formula; symmetry; system; functional; result; measured
Y2C3N6; C2/m; -; DFT-HSE06; median energy of the optical transitions 8.247 eV; -
AuCuS2F2; #10; 1 + 1 superlattice; r2SCAN+D3(BJ); formation energy -0.62 eV/atom; -
Mg2Au4AlGa; P-3m1; 1 + 1 superlattice; optB88-vdW; density of states within about 0.4 eV of the Fermi level 0.225 states/eV per atom; -
GaAl2WTiHf; #8; 1 + 1 superlattice; DFT-PBEsol; "transverse speed of sound in a polycrystal 3.224 km/s; elastic Debye temperature 418.9 K"; -
Co8Fe2WNb; #115; 2 + 2 superlattice; DFT-PBEsol; volume 11.4 Å³/atom; -
CaNaCl3; #161; -; DFT-HSE06; hole mass (harmonic mean over directions) 1.418 m_e; -
Ga4LaMg; #216; -; HSE12; volume 20.8 Å³/atom; -
InAuPd3; #15; -; DFT-HSE06; density of states within about 0.4 eV of the Fermi level 0.279 states/eV per atom; -
Co2Ir2SiGe; #129; 2 + 2 superlattice; DFT-r2SCAN; formation energy -0.22 eV/atom; -
XA-type AlNiFe2; -; -; TPSS; magnetic moment 1.20 μB/atom; saturation moment per atom = 1.115 μB (inverse Heusler, Hg2CuTi type, SQUID magnetometry)
Co2Ni2SnSi; Pmc21; 1 + 1 superlattice; DFT-r2SCAN; "spin polarisation near the Fermi level -26.48 %; largest spin moment on one atom 1.261 μB"; -
NbAu4Ag; P4/mmm; -; DFT-r2SCAN; calculated band gap 0.00 eV; -